DFT results

Compound & Space group & System & Method & Remark & Result & experimental value \\
\hline
platinum(IV) selenide (PtSe2) & - & two-dimensional crystal, biaxial in-plane strain ε = -1% & SevenNet-0 (machine-learned potential) & - & energy difference ΔE with respect to the unstrained lattice 0.748 meV per atom; mean in-plane 2D stress (positive = tensile) -0.294 N/m & - \\
C3MoSi2 & P3m1 & - & GGA-PBEsol & - & atomic volume 11.2 Å3/atom & - \\
anatase hafnium(IV) oxide & I41/amd & - & HSE06@PBE & - & calculated band-gap energy 6.34 eV & HfO2 (phase not stated): band gap 5.68 eV (approximate value) \\
AuCl6Cs2Na & I4/mmm & +2.4% equibiaxial strain in (110) & MACE-MPA-0+D3(BJ) (machine-learned potential) & - & atomic volume 31.4 Å3/atom & - \\
BGaN2 & Pmm2 & - & r2SCAN+rVV10 & - & atomic volume 11.1 Å3/atom & - \\
Mg2CuGeO4 & Cm & +0.75% uniaxial strain along [001] & rev-vdW-DF2 & - & electronic DOS in a window of about ±0.2 eV centered on the Fermi energy 0.332 states/eV per atom; energy difference ΔE with respect to the unstrained lattice 0.135 meV per atom; axial stress under uniaxial loading (tensile positive) 0.698 GPa & - \\
BeCo2O3 & Imm2 & -1% equibiaxial strain in (001) & AM05 & - & total magnetic moment per atom 0.00 Bohr magnetons per atom & - \\
NbRu4MoC6 & P-6m2 & - & GGA-PBE & - & electronic DOS in a window of about ±0.4 eV centered on the Fermi energy 0.523 states/eV per atom & - \\
AlAsGaP & Pmm2 & - & MS2 & - & calculated band-gap energy 1.67 eV & - \\
PdPtTe4 & P21/c & - & r²SCAN & - & ΔHf -0.29 eV atom⁻¹ & - \\
open-framework elemental silicon (Si24) & Cmcm & -2.25% equibiaxial strain in (001) & SCC-DFTB (tight binding) & without LO-TO splitting & maximum zone-center phonon frequency (no LO-TO splitting) 542 cm-1 & unstrained Si (Fd-3m): highest zone-centre phonon 520 cm⁻¹ (Raman scattering) \\
α-bismuth sesquioxide & - & - & r²SCAN & - & d_min(O–first shell) 2.134 Å; longest center-to-vertex distance in the O coordination polyhedron 2.611 Å & - \\
Janus SSeSn & - & - & GW (G0W0@PBE) & - & calculated Eg^dir 1.846 eV & - \\
GaO5ScSn & P2/m & - & SevenNet-l3i5 (machine-learned potential) & - & compression modulus 136 GPa & - \\
half-Heusler NiSiTi & - & - & r²SCAN & - & minimum optical phonon frequency ω_min at the Γ point (imaginary modes negative) 302.5 cm-1 & - \\
Ga2SeTe & P-6m2 & - & LDA & - & atomic volume 26.5 Å3/atom & - \\
CrSiTe3 & - & sheet, +1% biaxial strain in its plane & HSE & - & calculated band-gap energy 1.18 eV & - \\
ClKSe3 & R3m & - & MACE-MPA-0 (machine-learned potential) & without LO-TO splitting & maximum zone-center phonon frequency (no LO-TO splitting) 295 cm-1 & - \\
tetragonal strontium zirconium trioxide & I4/mcm & - & GGA-PBE & - & atomic volume 14.2 Å3/atom & SrZrO3 (Pnma): volume 13.79 Å³/atom (diffraction) \\
Al2C4Ti3V3 & P-3m1 & - & PET-MAD-S 1.6 (machine-learned potential) & without LO-TO splitting & maximum zone-center phonon frequency (no LO-TO splitting) 641 cm-1 & - \\
α-titanium & - & - & CHGNet 0.3.0 (machine-learned potential) & - & Hill-averaged shear modulus GH 9.17 GPa; Young's modulus E in the Hill approximation 26.53 GPa; second-order elastic constant C11 99.75 GPa; second-order elastic constant C12 80.41 GPa; second-order elastic constant C13 73.46 GPa; second-order elastic constant C33 87.86 GPa & shear modulus 44.7 GPa (298 K, ultrasonic sound velocities), Young's modulus 103 GPa, C11 162.4 GPa (single crystal, 300 K), C12 90 GPa (α (hcp), single crystal, 298 K), C13 69 GPa (hcp), C33 180.7 GPa (single crystal) \\
silicon(IV) oxide (SiO2) & C2/m & - & non-SCC DFTB (tight binding) & - & atomic volume 8.7 Å3/atom & SiO2 (P3221): volume 12.54 Å³/atom (diffraction) \\
As2Ge2Te5 & P-3m1 & (0001) plane strained biaxially by +2.4%, remaining dimensions unchanged & GLLB-SC & - & calculated Eg^dir 0.671 eV & - \\
C4Er3Mn & Immm & - & GGA-PBE & - & ΔHf -0.27 eV atom⁻¹ & - \\
AuSbSe2 & P3m1 & on the lattice of AuSbS2 & GGA-PBEsol & - & calculated band-gap energy 0.00 eV & - \\
Si3C2Ge & P3m1 & at 8 GPa & LDA & - & calculated band-gap energy 0.00 eV & - \\
Al4AsPSb2 & Cm & - & GGA-PBEsol & - & atomic volume 25.2 Å3/atom & - \\
HfTi3S8 & Cm & - & HSE & - & calculated band-gap energy 0.90 eV & - \\
CdSeTe2Zn2 & P3m1 & - & GGA-PBEsol & - & lattice constant a 4.281 Å; lattice constant c 10.59 Å; ρ_calc 5.705 g/cm3; mean nearest-neighbour distance 2.572 Å & - \\
Co2NiRu2Si10 & Cm & +3% equibiaxial strain in (001) & AM05 & - & electronic DOS in a window of about ±0.4 eV centered on the Fermi energy 0.374 states/eV per atom & - \\
In2CuSn3 & P63/mmc & - & MACE-MPA-0 (machine-learned potential) & - & atomic volume 26.3 Å3/atom & - \\
CsTlF2 & P4/mmm & - & LDA & - & calculated Eg^dir 3.200 eV & - \\